| Compound | Space group | System | Method | Remark | Result | observed |
|---|---|---|---|---|---|---|
| TlAu2Sb | Pm, No. 6 | - | PBEsol | without LO-TO splitting | maximum zone-center phonon frequency (no LO-TO splitting) 129 cm-1 | - |
| SrAgZn | Imm2, No. 44 | - | PBEsol | - | softest optical mode frequency at q = 0 (negative if unstable) 68.90 cm-1; electron-phonon coupling constant λ 0.343; mean free path of electrons at 300 K 7.384 nm | - |
| Ag4Al | C2/m, No. 12 | - | LDA | - | formation energy from the elements -0.10 eV atom⁻¹ | - |
| Nb2SbAu9 | P-3m1, No. 164 | - | MACE-MPA-0 (machine-learned potential) | doubtful: it relaxed to a cell whose proportions differ from the given one's by over 8% | GH 15.89 GPa; E_Hill 45.83 GPa; C11 154.3 GPa; C12 121.5 GPa; C13 115.2 GPa; C33 169.0 GPa | - |
| PdPtNiSi3 | R3m, No. 160 | - | r2SCAN | - | formation energy from the elements -0.39 eV atom⁻¹ | - |
| RbNaMgO2 | C2/c, No. 15 | under biaxial strain of +1.5% in the (001) plane | GW (G0W0 from HSE06) | - | calculated VBM–CBM gap 5.34 eV | - |
| In2BiSbS2 | Cm | -1% uniaxial strain along [010] | r2SCAN+D3(BJ) | - | longest In–neighbour distance in the first coordination sphere 2.857 Å; mean ε_trans 0.339 % | - |
| Ga3AlSbAs3 | Pmm2, No. 25 | - | r2SCAN | - | direction-averaged hole mass mh (harmonic mean) 0.135 m_0 | - |
| 10H-SiC | P3m1 | at 12 GPa | r2SCAN | without LO-TO splitting | maximum zone-center phonon frequency (no LO-TO splitting) 1016 cm-1 | SiC (3-layer polytype, F-43m) at ambient pressure: highest zone-centre phonon 795 cm⁻¹ (Raman) |
| Ta2RuAl | Immm | - | HSE06 | - | cell volume per atom 15.9 Å³/atom | - |
| Cs3Ag2Br | P4/mmm, No. 123 | - | PBEsol | - | C33 19.84 GPa; C44 8.35 GPa; ν_VRH 0.236; longitudinal sound velocity vl (polycrystalline) 2.091 km/s; transverse elastic wave velocity in the polycrystal 1.229 km/s; Debye temperature from elastic constants 118.9 K | - |
| Ga2AlP2As | P-3m1, No. 164 | in the In2AlP2As lattice | PET-OMat-S (machine-learned potential) | - | softest optical mode frequency at q = 0 (negative if unstable) -76.49 cm-1 | - |
| InAlPAs | R3m, No. 160 | under biaxial strain of +3% in the (0001) plane | HLE17 | - | calculated minimum direct band gap 1.162 eV | - |
| In2Ag2SnSb | P4mm | - | HSE06 | without LO-TO splitting | maximum zone-center phonon frequency (no LO-TO splitting) 118 cm-1 | - |
| barium metatantalate (BaTa2O6) | P-31m, No. 162 | - | SevenNet-l3i5 (machine-learned potential) | without LO-TO splitting | maximum zone-center phonon frequency (no LO-TO splitting) 732 cm-1 | - |
| In5AlN6 | R3, No. 146 | - | r2SCAN | - | formation energy from the elements -0.33 eV atom⁻¹ | - |
| Ti6TaMoGe4 | C2/m, No. 12 | - | HSE06 | - | cell volume per atom 15.6 Å³/atom | - |
| ScAlB4 | P6/mmm, No. 191 | 1:1 superlattice | PET-OMat-S (machine-learned potential) | - | C44 59.65 GPa; ν_VRH 0.210; longitudinal sound velocity vl (polycrystalline) 10.39 km/s; transverse elastic wave velocity in the polycrystal 6.294 km/s; Debye temperature from elastic constants 989.4 K | - |
| Mo3SnS7Te | P3m1, No. 156 | - | HSE06+D3(BJ) | - | formation energy from the elements -0.69 eV atom⁻¹ | - |
| AlClBr2 | P1 | - | r2SCAN+D3(BJ) | - | cell volume per atom 25.7 Å³/atom | - |
| ordered PbSe0.8Te0.2 | C2/m, No. 12 | +1.5% uniaxial deformation along [001] | HISS | - | calculated VBM–CBM gap 0.84 eV | - |
| SnGe5 | P3m1, No. 156 | - | GFN1-xTB (tight binding) | without LO-TO splitting | maximum zone-center phonon frequency (no LO-TO splitting) 249 cm-1 | - |
| CdNiOS | P4/nmm | - | PBEsol | without LO-TO splitting | maximum zone-center phonon frequency (no LO-TO splitting) 555 cm-1 | - |
| IrAlCu6 | P4/mmm, No. 123 | - | PET-MAD-S 1.6 (machine-learned potential) | - | GH 55.57 GPa; E_Hill 149.0 GPa; C11 200.2 GPa; C12 115.9 GPa; C13 147.8 GPa; C33 178.3 GPa | - |